Computed values

compound & space group & case & functional & remark & result & measured \\
\hline
orthorhombic Al3 Au1 Sc2 & Pmm2 & - & HSE12s & - & density of states within about 0.2 eV of the Fermi level 0.476 states/eV per atom & - \\
T′-La$_2$CuO$_4$ & - & - & PBEsol+DMFT & - & largest lasting moment of a d shell in the paramagnet 0.152 μB; largest instantaneous moment of a d shell 0.727 μB; mass enhancement of the quasiparticles 1.452 & - \\
orthorhombic Al1 In1 P1 Sb1 & Pmc2$_1$ & - & MS1 & doubtful & mean electron effective mass 0.29 electron masses & - \\
trigonal Ca3 N2 & P$\bar{3}$m1 & - & HSE & - & volume 17.2 Å³ per atom & - \\
monoclinic Ca4 F4 S1 Te1 & C2/m & same cell size and shape as Ca$_4$SeSF$_4$ & GGA-PBEsol & without LO-TO splitting & highest zone-center phonon frequency 343 cm⁻¹ & - \\
tetragonal In2 O1 Y4 & I4/mmm & - & DFT-LDA & - & volume 23.5 Å³ per atom & - \\
hexagonal-diamond Ge & P6$_3$/mmc & ε$_{biax}$ = +1.6% in the (0001) plane & PET-OMat-S (machine-learned potential) & - & energy relative to the unstrained cell 5.073 meV/atom; mean in-plane stress, positive in tension 2.095 GPa & - \\
orthorhombic Ag3 Au2 Cu1 Sn2 & Amm2 & same cell size and shape as Ag$_3$CuNi$_2$Sn$_2$ & rev-vdW-DF2 & - & density of states within about 0.2 eV of the Fermi level 0.245 states/eV per atom & - \\
LuCoIn5 & P4/mmm & - & GGA-PBEsol & - & resistivity at 300 K 13.3 μΩ cm & - \\
NaAuC2 & P4/mmm & - & DFT-LDA & - & calculated smallest direct gap 0.807 eV & - \\
tetragonal Cd2 Hg1 Mg1 Se4 & I$\bar{4}$2m & - & GGA-PBEsol & without LO-TO splitting & highest zone-center phonon frequency 279 cm⁻¹ & - \\
cubic Pd1 Pt1 Sb1 & F$\bar{4}$3m & - & HSE & - & calculated band gap 0.00 eV & - \\
hexagonal Al2 Pt4 Sc1 Y1 & P$\bar{6}$m2 & - & WC & - & density of states within about 0.2 eV of the Fermi level 0.533 states/eV per atom & - \\
TiNbVW & F-43m & +0.75% biaxial strain in the (001) plane & r²SCAN & without LO-TO splitting & highest zone-center phonon frequency 235 cm⁻¹ & - \\
hexagonal Al6 Sc1 Y1 & P$\bar{6}$m2 & - & GGA-PBEsol & - & volume 18.1 Å³ per atom & - \\
orthorhombic Mg2 Sn1 Te5 Zn2 & Imm2 & - & MACE-MPA-0 (machine-learned potential) & without LO-TO splitting & highest zone-center phonon frequency 246 cm⁻¹ & - \\
trigonal Cd3 Mg1 S2 Se2 & P3m1 & - & GGA-PBEsol & - & volume 25.9 Å³ per atom & - \\
rhombohedral Hg2 S1 Te1 & R3m & - & r²SCAN & - & volume 30.7 Å³ per atom & - \\
tetragonal Al2 Cu1 Ni3 Ti2 & P$\bar{4}$m2 & - & DFT-LDA & - & formation energy -0.59 eV per atom & - \\
NaCl-type ScS & - & - & DFT-LDA & - & calculated band gap 0.00 eV & band gap 0 eV (a metal, no gap) \\
rhombohedral H6 Pd1 Sr1 & R$\bar{3}$m & uniaxial strain ∥ [0001]: -0.75% & HSE & - & calculated smallest direct gap 3.491 eV & - \\
orthorhombic B4 Cr1 & Immm & uniaxial strain ∥ [100]: +0.8% & HSE & - & calculated band gap 0.00 eV & - \\
tetragonal Al1 Lu1 O1 Y2 & P4/mmm & P = 15 GPa & r2SCAN+rVV10 & - & density of states within about 0.2 eV of the Fermi level 0.472 states/eV per atom & - \\
Y2AuPd & Fm-3m & - & HSE & - & calculated band gap 0.00 eV & - \\